Compound; Symmetry; System; experiment; Method; Mean atomic volume [Å^3/atom]
TaWRu4Pt2; #12; -; -; PET-MAD-S 1.6 (machine-learned potential); 14.6
Ta2AgAl; I4/mmm; -; -; PBEsol; 16.6
AgTlSe2; #166; -1.2% equibiaxial strain in (11-20); unstrained AgTlSe2 (P-31m): volume = 28.01 Å³/atom (diffraction); PET-MAD-S 1.6 (machine-learned potential); 23.1
Al5AsSb4; #160; -; -; PBEsol; 27.9
chalcostibite copper antimony disulfide; -; -2.4% equibiaxial strain in (100); unstrained CuSbS2 (Pnma): volume = 20.69 Å³/atom (diffraction); PBEsol; 19.4
CdZn3S3Te; #8; uniaxial strain ∥ [100]: +3%; -; PBEsol; 22.7
MgZnO2; #166; uniaxial strain ∥ [0001]: -0.8%; -; PBEsol; 9.5
AgGaSe2O8; #12; -; -; PBEsol; 13.5
CdLa2N2; #139; -; -; SOGGA; 18.7
CoNi5; #123; uniaxial strain ∥ [110]: -1.6%; -; MACE-MPA-0 (machine-learned potential); 10.9
WMo3N4; P-3m1; -; -; HSE12s; 9.7
Sr2Ca2Mg2P2BiSb; Cm; -; -; LDA; 27.3